DFT results

Compound & Symmetry & System & Theory & Remark & Result & lab value \\
\hline
rhombohedral SrPd$_7$ClF$_{15}$ (01-12) & No. 146 & - & r2SCAN meta-GGA & may be polar & surface energy 0.6 J/m2 & - \\
spinel CdGa2O4 & Fd-3m & - & HSE06 hybrid DFT & - & calculated smallest valence-to-conduction band separation at the same k-point 3.50 eV & band gap = 3.5 eV (powder, diffuse reflectance) \\
orthorhombic HgSi$_6$O$_{12}$ & No. 36 & - & HSE06 hybrid DFT & - & calculated bandgap energy 3.9 eV & - \\
orthorhombic Ag & No. 71 & - & r²SCAN+rVV10 & - & calculated density 9.89 g/cc; energy above the lowest-energy combination of other phases 64 meV atom⁻¹; cohesive energy per atom 3.11 eV per atom; N(E$_F$) 0.25 per eV per atom & Ag (Fm-3m): density = 10.5 g/cm³ (bulk), cohesive energy = 2.96 eV per atom (at 0 K) \\
Eu6ClF13 & P21/m & - & r2SCAN meta-GGA & the magnetic order is undecided & magnetic moment per atom 2.0 μ_B/atom & - \\
YScPd2 & Fm-3m & - & DFT-LDA & - & compression modulus 119 GPa & - \\
rhombohedral Sc$_8$HfB$_{12}$N$_2$F & No. 160 & - & r2SCAN meta-GGA & - & atomic volume 11 Å3/atom & - \\
rhombohedral Li$_6$SrPb$_2$O$_6$ & No. 148 & - & r2SCAN meta-GGA & - & area-weighted mean surface energy from the Wulff construction 0.38 J/m2; surface area fraction of the dominant form on the equilibrium crystal shape 47 %; flatness of the Wulff polyhedron 1.1; elongation of the crystal's equilibrium form 1; degree of sphericity of the equilibrium crystal habit 0.89; E$_f$ of a 5 nm nanoparticle -1.785 eV per atom & - \\
triclinic La$_7$YBi$_7$IO$_{32}$ & No. 1 & element: Bi & r2SCAN meta-GGA & - & avg. screening shift (Bi 4f7/2) 1.02 eV & - \\
orthorhombic Mg$_5$RhPd$_5$Pb & No. 65 & - & r2SCAN meta-GGA & - & heat of formation -0.6 eV per atom & - \\
cubic Zn$_4$Al$_6$S$_{13}$ & No. 217 & - & HSE06 hybrid DFT & - & calculated smallest valence-to-conduction band separation at the same k-point 3.30 eV & - \\
triclinic Ba$_2$V$_2$O$_7$ (010) & No. 2 & - & r2SCAN meta-GGA & - & surface energy 0.4 J/m2 & - \\
orthorhombic Rb$_2$Ti$_2$O$_5$ & No. 55 & - & r2SCAN meta-GGA & - & calculated density 4.32 g/cc; energy above the lowest-energy combination of other phases 107 meV atom⁻¹; cohesive energy per atom 5.58 eV per atom & - \\
orthorhombic MgZnSe$_2$ & No. 31 & - & r²SCAN+rVV10 & - & atomic volume 24 Å3/atom & - \\
hexagonal Ba$_3$Sr$_3$CuSb$_2$ (0001) & No. 189 & - & r2SCAN meta-GGA & - & surface energy 0.5 J/m2 & - \\
MnZr3Se7 & P-3 & - & r²SCAN+rVV10 & - & calculated density 5.44 g/cc; energy above the lowest-energy combination of other phases 16 meV atom⁻¹; cohesive energy per atom 5.10 eV per atom & - \\
rhombohedral Ti$_3$W$_{10}$C$_{13}$ (10-14) & No. 166 & - & r2SCAN meta-GGA & - & surface energy 3.5 J/m2 & - \\
tetragonal Hf$_4$AgHg (103) & No. 123 & - & r²SCAN+rVV10 & - & surface energy 2.0 J/m2 & - \\
monoclinic Ca$_2$Si$_3$O$_8$ & No. 14 & - & r2SCAN meta-GGA & - & compression modulus 56 GPa & - \\
K2NbO3Cl & I4mm & - & r2SCAN meta-GGA & - & calculated smallest valence-to-conduction band separation at the same k-point 2.89 eV; calculated E$_{gap}$ with SO coupling 2.11 eV & - \\
tetragonal ThTe$_4$ & No. 125 & - & r²SCAN+rVV10 & - & atomic volume 35 Å3/atom & - \\
orthorhombic Zr$_3$AsSe & No. 62 & - & r2SCAN meta-GGA & - & heat of formation -1.2 eV per atom & - \\
tetragonal RhNb$_2$O$_6$ (001) & No. 136 & - & r2SCAN meta-GGA & - & work function 5.5 eV & - \\
trigonal KVTeO$_6$ (11-24) & No. 163 & - & r2SCAN meta-GGA & - & surface energy 0.4 J/m2 & - \\
Sc2Te3 & R-3m & - & r²SCAN+D4 & - & compression modulus 28 GPa & - \\
tetragonal SrFeSi & No. 129 & ISPIN = 1 & r2SCAN meta-GGA & - & calculated density 3.97 g/cc; cohesive energy per atom 3.91 eV per atom; N(E$_F$) 0.483 per eV per atom & - \\
triclinic BiInF$_8$ & No. 2 & - & DD-RSH-CAM & - & calculated band gap energy E$_g$ from DD-RSH-CAM 8.11 eV & - \\
Ru3OsGeSi3 & P21 & (100) surface & r2SCAN meta-GGA & on (100), nearest to Os & r2SCAN final-state (FS) energy of CH$_4$ split into neighbouring adsorbates -0.08 eV & - \\
trigonal Ti$_2$TaC$_3$ & No. 164 & - & r2SCAN meta-GGA & - & heat of formation -0.9 eV per atom & - \\
cubic LiTiPd$_2$ & No. 225 & - & r²SCAN with the RPA's correction & - & RPA-corrected average energy of a set of vacancies 1.33 eV & - \\
rhombohedral RbBa$_2$La$_{18}$Cu$_{32}$Au$_6$ & No. 166 & - & r2SCAN meta-GGA & - & energy above the lowest-energy combination of other phases 23 meV atom⁻¹; N(E$_F$) 0.64 per eV per atom & - \\
tetragonal NaNbSiSb (001) & No. 129 & - & r²SCAN+rVV10 & - & work function 2.7 eV & - \\